Simulation summary

Crystal & Space group & observed & Method & Remark & Calculated band gap [eV] \\
\hline
PtNd$_2$Si$_3$ & No. 180 & - & DFT (r2SCAN) & 4f levels left out & 0.00 \\
rock-salt ZnS & No. 225 & ZnS (zincblende, F-43m): band gap = 3.68 eV (300 K) & hybrid DFT (HSE06) & - & 0.73 \\
Cd$_4$OS$_3$ & No. 121 & - & hybrid DFT (HSE06) & - & 1.59 \\
L12 Co$_3$V & - & - & DFT (r2SCAN) & - & 0.00 \\
V$_8$Nb$_3$TiB$_8$C$_4$ & No. 65 & - & DFT (r2SCAN) & - & 0.00 \\
quartz (SiO$_2$) & No. 154 & band gap = 8.9 eV (hexagonal, direct) & DFT (r2SCAN) & - & 6.59 \\
Zn$_2$SiO$_5$ & No. 44 & - & DFT (r2SCAN) & - & 2.93 \\
HfGa$_{10}$La$_{10}$Sr$_2$SiO$_{36}$ & No. 143 & - & hybrid DFT (HSE06) & - & 5.43 \\
AlFeNa$_2$O$_4$ & No. 4 & - & r2SCAN+U & - & 3.70 \\
pyrite-type ZnS$_2$ & - & band gap = 2.7 eV & hybrid DFT (HSE06) & - & 2.50 \\
Cd$_2$CaSr$_2$Sb$_2$F$_4$ & No. 139 & - & hybrid DFT (HSE06) & - & 1.66 \\
olivine-type Cd$_2$GeO$_4$ & - & band gap = 3.15 eV (powder, photoelectrolysis spectra) & DFT (r2SCAN) & - & 1.75 \\
MgTi2O4 & P41212 & - & hybrid DFT (HSE06) & - & 1.88 \\
V$_2$SiO$_4$ & No. 74 & - & hybrid DFT (HSE06) & - & 2.89 \\
Hf$_2$CdCaO$_6$ & No. 148 & - & hybrid DFT (HSE06) & - & 5.26 \\
Zr5Si4 & P41212 & - & DFT (r2SCAN) & - & 0.00 \\
Ba2TiSnO6 & Amm2 & - & hybrid DFT (HSE06) & - & 3.81 \\
Os$_2$Re$_4$Ti$_{13}$Sc$_2$B$_{18}$ & No. 65 & - & DFT-PBEsol & - & 0.00 \\
LaKO$_2$ & No. 166 & - & hybrid DFT (HSE06) & - & 5.23 \\
AlMg$_2$CuS$_4$ & No. 31 & - & DD-r2SCANH with spin-orbit coupling & - & 4.27 \\
θ-CuAl2 & I4/mcm & band gap = 0 eV (Al2Cu type, a metal, no gap) & DFT (r2SCAN) & - & 0.00 \\
BaB$_2$F$_8$ & No. 34 & - & DFT (r2SCAN) & - & 8.80 \\
MnThGeO & No. 129 & - & DFT (r2SCAN) & without spin-orbit coupling & 0.00 \\
tetragonal SiS$_2$ & No. 122 & - & GW (G0W0 from r2SCAN) & - & 4.85 \\